Computed values

Calculations on a Bi atom occupying a Ge lattice site (next to 4 Si) in SiGe (P-3m1, no. 164) (1/16 substitution) with r²SCAN yield a calculated widest gap near the Fermi level of 0.267 eV and a calculated gap between filled and empty levels of 0.000 eV. Experiment gives Si0.5Ge0.5 (alloy, amorphous) an optical gap of 1.43 eV (film, hydrogenated a-Si,Ge:H, about 50 at.% Ge, magnetron sputtered, Tauc plot). With HSE03, we obtain for CuGaSSe (Cc, no. 9) (+0.75% (001) epitaxial strain, {001} in tetragonal indexing) a calculated widest gap near the Fermi level of 1.309 eV and a calculated gap between filled and empty levels of 1.309 eV. Experiment gives unstrained CuGaSSe (I-42d) a band gap of 2.08 eV (experimental value quoted from Samanta). With r²SCAN, we obtain for Sn substituting for As in Al4P3As (I-42m) (under -0.5% of biaxial strain in the (001) plane, 1 in 4) a calculated widest gap near the Fermi level of 0.552 eV and a calculated gap between filled and empty levels of 0.000 eV. With PBE+D3, we obtain for the neutral Mg vacancy (next to 3 Se and 1 Te) in Mg2Zn4Se3Te3 (P3m1, no. 156) (36-atom supercell) (remark: doubtful: the moment doesn't fit the electron count, so bands are partly filled on this k-mesh) a calculated widest gap near the Fermi level of 0.737 eV and a calculated gap between filled and empty levels of 0.000 eV. Calculations on Al8P3As2Sb3 (P3m1, no. 156) with HSEsol yield a calculated widest gap near the Fermi level of 0.722 eV and a calculated gap between filled and empty levels of 0.722 eV. With HSE06, we obtain for the neutral Se vacancy (site 2 of 5) in Cd6Se5Te (P3m1, no. 156) (36-atom supercell) a calculated widest gap near the Fermi level of 0.887 eV and a calculated gap between filled and empty levels of 0.887 eV. With PBE, we obtain for the neutral Y vacancy in Y3SiF5 (P-62m, no. 189) (27-atom supercell) (remark: doubtful) a calculated widest gap near the Fermi level of 0.496 eV. With HSE06@PBE, we obtain for an Ag atom occupying a Pd lattice site in palladium selenate (C2/c, no. 15) (16.7% Ag doping) a calculated widest gap near the Fermi level of 1.696 eV, a calculated gap between filled and empty levels of 1.415 eV, a net spin moment of the cell of 1 μB and a largest spin moment on one atom of 0.398 μB. With HSE06@PBE, we obtain for a Te atom occupying a Se lattice site (site 3 of 3) in W2SSe3 (P-6m2, no. 187) (1/18 substitution) (remark: doubtful) a calculated widest gap near the Fermi level of 0.953 eV. With r2SCAN+D3(BJ)-ATM, we obtain for a neutral O vacancy (site 3 of 3) in SiO2 (Ima2) (36-atom cell) a calculated widest gap near the Fermi level of 5.892 eV and a calculated gap between filled and empty levels of 5.892 eV. Experiment gives undoped SiO2 (phase not stated) a band gap of 9.0 eV (300 K). With r²SCAN, we obtain for a Sb atom occupying a Sn lattice site (site 1 of 2) in MgCdSn2O6 (R3, no. 146) (1/8 substitution) a calculated widest gap near the Fermi level of 2.263 eV and a calculated gap between filled and empty levels of 0.000 eV. Calculations on Mg3Cd3SeTe5 (P3m1, no. 156) with HSE06 yield a calculated widest gap near the Fermi level of 1.963 eV and a calculated gap between filled and empty levels of 1.963 eV. With r2SCANh, we obtain for the neutral N vacancy (site 6 of 8) in Ge5SiN8 (Pm, no. 6) (28-atom supercell) (remark: doubtful) a calculated widest gap near the Fermi level of 1.345 eV, a net spin moment of the cell of 0.000 μB and a largest spin moment on one atom of 0.000 μB. With HSE06, we obtain for In2AlP2As (P3m1, no. 156) a calculated widest gap near the Fermi level of 1.473 eV and a calculated gap between filled and empty levels of 1.473 eV. Calculations on neutral Ge on the Si site in Ge2SiN4 (P21/m, no. 11) (28-atom supercell) with HSE06 yield a calculated widest gap near the Fermi level of 4.305 eV and a calculated gap between filled and empty levels of 4.305 eV. With TPSS, we obtain for a Pb atom occupying a Sn lattice site in Sr2SnS4 (Ama2, no. 40) (1/4 substitution) a calculated widest gap near the Fermi level of 1.966 eV and a calculated gap between filled and empty levels of 1.966 eV. Calculations on Al2AsSb (P3m1, no. 156) with mBJ yield a calculated widest gap near the Fermi level of 0.978 eV and a calculated gap between filled and empty levels of 0.978 eV. With PBEsol0, we obtain for a Bi atom occupying a S lattice site in antifluorite potassium sulphide (1/8 substitution) (remark: doubtful) a calculated widest gap near the Fermi level of 1.285 eV. With HSE06, we obtain for a Bi atom occupying a Te lattice site (site 1 of 4) in WMo3Se4Te4 (P3m1, no. 156) (1/12 substitution) a calculated widest gap near the Fermi level of 0.428 eV and a calculated gap between filled and empty levels of 0.000 eV. With PBE0, we obtain for the neutral K vacancy (10-fold site) in K4ZnP2 (R-3m, no. 166) ((0001)-oriented, in-plane biaxial strain of +1%, supercell size 28 atoms) a calculated widest gap near the Fermi level of 1.333 eV, a calculated gap between filled and empty levels of 0.869 eV, a net spin moment of the cell of 1 μB and a largest spin moment on one atom of 0.068 μB. With r²SCAN, we obtain for an I atom occupying a Se lattice site (site 2 of 3) in Cd2SSe (P3m1, no. 156) (11.1% I doping) a calculated widest gap near the Fermi level of 1.190 eV and a calculated gap between filled and empty levels of 0.000 eV. Calculations on a neutral P-on-B antisite in GaBP2 (R3m) (28-atom cell) with HSE06@PBE yield a calculated widest gap near the Fermi level of 0.884 eV and a calculated gap between filled and empty levels of 0.884 eV. With HSE06@PBE, we obtain for Ge substituting for Si in beta-Si3N4 (P63/m) (1 in 12) a calculated widest gap near the Fermi level of 5.479 eV and a calculated gap between filled and empty levels of 5.479 eV. In the lab, undoped Si3N4 (Fd-3m) shows a band gap of 4.85 eV (powder, soft X-ray emission and absorption). Calculations on Mg substituting for Zn (next to 4 S) in CdZn3S3Se (P3m1) (under +3% of biaxial strain in the (0001) plane (on the ordered crystal's own axes), 1 in 12) with PBE0@PBE yield a calculated widest gap near the Fermi level of 3.239 eV and a calculated gap between filled and empty levels of 3.239 eV.